Calculated properties

MgAs2 [#98]; PBEsol+D3; bulk elastic modulus: 44 GPa
InCuAgSc [#216], -1% (001) biaxial strain; HSE; N(E) within ~0.2 eV of EF: 0.299 states/eV per atom; average electron speed at the Fermi level: 7.271 10⁵ m/s; strain energy: 0.878 meV/atom; average in-plane normal stress (+ tensile, − compressive): -0.748 GPa
Au2RuBr6 [R-3]; PBEsol+DMFT; max. long-lived d moment (PM state): 0.161 μB; largest instantaneous d-shell magnetic moment: 1.264 μB; quasiparticle mass enhancement 1/Z: 1.036
Al2RhRu2Ti [#65]; HSE; lowest q = 0 optical phonon frequency ν_opt (minus sign if imaginary): 142.5 cm-1
Mo4GeC2Sb [#187]; vdW-DF-cx (remark: doubtful: it includes the strain energy of another functional's geometry); ΔEf: -0.1 eV per atom
Ga3Al4P7 [I-4m2]; r²SCAN (remark: without LO-TO splitting); highest phonon wavenumber at q = 0 (without LO–TO splitting): 491 cm-1
AlCu2Pt [#216]; vdW-DF-C09; lowest q = 0 optical phonon frequency ν_opt (minus sign if imaginary): 132.1 cm-1
1T-VS2, [11-20], [0001] shear strain component = +3.38%; rVV10; N(E) within ~0.2 eV of EF: 0.572 states/eV per atom; average electron speed at the Fermi level: 3.070 10⁵ m/s; spin polarization P close to the Fermi level: 3.64 %; largest local magnetic moment (spin contribution): 0.565 μB; strain energy: 0.944 meV/atom; σ_shear: 0.506 GPa
Ga2Ti3Zr3P [#189]; HSE; ΔEf: -0.8 eV per atom
ordered Cd0.25Zn0.75O [#215]; r²SCAN; hole effective mass mh* harmonically averaged over directions: 0.401 m_0
CaSO4 [Cmcm]; MN15-L; calculated energy band gap: 5.3 eV
Hf2Zr2O [P-3m1]; SevenNet-l3i5 (machine-learned potential); ΔEf: -1.0 eV per atom
ordered In1.5Al0.5NAs [#160]; GGA-PBEsol; N(E) within ~0.2 eV of EF: 0.094 states/eV per atom
GaLi5O4 [#10]; TPSS; atomic volume: 8 Å³ per atom; vs experimental value: GaLi5O4 (Pbca): volume = 9.60 Å³/atom (diffraction)
RuCaO3 [#63]; PET-OMAD-S (machine-learned potential) (remark: without LO-TO splitting); highest phonon wavenumber at q = 0 (without LO–TO splitting): 664 cm-1
ordered Mg0.5Hg0.5S [#166], -0.5% (0001) biaxial strain; GGA-PBEsol; lowest q = 0 optical phonon frequency ν_opt (minus sign if imaginary): 82.72 cm-1; direction-averaged optical dielectric constant: 6.085; long-wavelength refractive index n∞ averaged over polarisation directions: 2.467; Δn (ne − no): 0.916
NaAsCO [#148]; SevenNet-0 (machine-learned potential); modulus of rigidity (Hill average): 7.53 GPa; Hill Young's modulus EH: 20.08 GPa; C11: 32.51 GPa; C12: 18.83 GPa; C13: 12.15 GPa; C33: 30.78 GPa
Ir7Fe [#225]; r²SCAN (remark: not the ground state); N(E) within ~0.2 eV of EF: 0.764 states/eV per atom; spin polarization P close to the Fermi level: 2.36 %; largest local magnetic moment (spin contribution): 3.494 μB
WVN [#157]; r²SCAN; N(E) within ~0.2 eV of EF: 0.685 states/eV per atom
ScGaInP3 [#186], fixed InGaAlP3 cell; HSE; calculated energy band gap: 1.6 eV
Al2B2P3Sb [R3m]; DFT-LDA; ΔEf: -0.2 eV per atom
ordered Al0.8Ga0.2N [#71]; MS-PBEl; calculated energy band gap: 3.4 eV
Al3ScInSb5 [#44]; r2SCAN+SOC; ΔEf: -0.3 eV per atom
ordered Al0.75Ga0.25P0.5As0.5 [#38], +0.8% uniaxial deformation along [100]; HSE; calculated energy band gap: 1.9 eV